Calculated properties

PbAs2Nb2O9 (space group I4/mmm) / MACE-MPA-0+D3(BJ) (machine-learned potential) (remark: without LO-TO splitting) / ω_max(Γ) 887 1/cm
VZr3SSe7 (space group P3m1) / PBE+D3(BJ) / calculated density 5.582 g/cm³ / average nearest-neighbour interatomic distance 2.617 angstrom / length of lattice vector a 3.645 angstrom / unit-cell edge length c 23.51 angstrom / avg. NN distance at the V site (6 neighbors) 2.540 angstrom
ordered Ge1.5Si1.5N4 (space group P-6), -3% biaxial strain in the (0001) plane, other dimensions held / GGA-PBEsol / theoretical minimum direct energy gap 3.626 eV
GdTiO2S (space group P4/mmm) / r2SCAN+rVV10 / theoretical E_gap 0.0 eV
In6P5As (space group C222), -1.6% biaxial strain in the (001) plane / r²SCAN (remark: without LO-TO splitting) / ω_max(Γ) 339 1/cm
Pb8S3Se5 (space group Pm), +0.8% biaxial strain in the (001) plane / optB88-vdW (remark: doubtful) / CBM effective mass 0.14 m₀
ordered Ge0.5Si0.5O2 (space group C2), +2.4% uniaxial strain along [100] / GGA-PBE / longest O–neighbour distance in the first coordination sphere 1.771 angstrom / average lateral strain -0.387 %
TiSiO4 (space group C2), at 4 GPa / GGA-PBEsol / CBM effective mass 3.87 m₀
WSnO4 (space group Cmmm) / PET-OMAD-S (machine-learned potential) / G_VRH 99.69 GPa / Young's modulus (Voigt–Reuss–Hill average) 254.1 GPa / Poisson's ratio from the Hill-averaged bulk and shear moduli 0.274 / polycrystalline longitudinal sound velocity 6.134 km s⁻¹ / polycrystalline shear wave velocity 3.421 km s⁻¹ / θ_D from the mean sound velocity 496.6 K
HfO2 (space group P4_2/nmc) / r²SCAN / V/N 11 Å3/atom [measured: HfO2 (P21/c): volume 11.53 Å³/atom (diffraction)]
LaPt2B (space group P6_222), +4.5% biaxial strain in the (0001) plane, other dimensions held / GGA-PBE / theoretical E_gap 0.0 eV
ZnAuGe2 (space group Pmn2_1) / PET-OMAD-S (machine-learned potential) (remark: doubtful: it relaxed to a cell whose proportions differ from the given one's by over 8%) / V/N 18 Å3/atom
Al2PI (space group P-6m2) / r²SCAN / theoretical E_gap 0.0 eV
AgCrSe2 (space group R3m), +1% biaxial strain in the (0001) plane, other dimensions held / CHGNet 0.3.0 (machine-learned potential) / energy relative to the unstrained structure 1.346 meV per atom / average in-plane stress (tensile positive) 0.980 GPa
PtAg (space group P-6m2), +1.5% uniaxial strain along [0001] / GGA-PBEsol / length of lattice vector a 2.748 angstrom / unit-cell edge length c 4.825 angstrom / calculated density 15.95 g/cm³ / average nearest-neighbour interatomic distance 2.748 angstrom / shortest bond length from Pt to its first coordination sphere 2.748 angstrom / longest Pt–neighbour distance in the first coordination sphere 2.887 angstrom
NaAlS2 (space group I4_1/amd) / PBE+D3 (remark: doubtful; without LO-TO splitting) / ω_max(Γ) 477 1/cm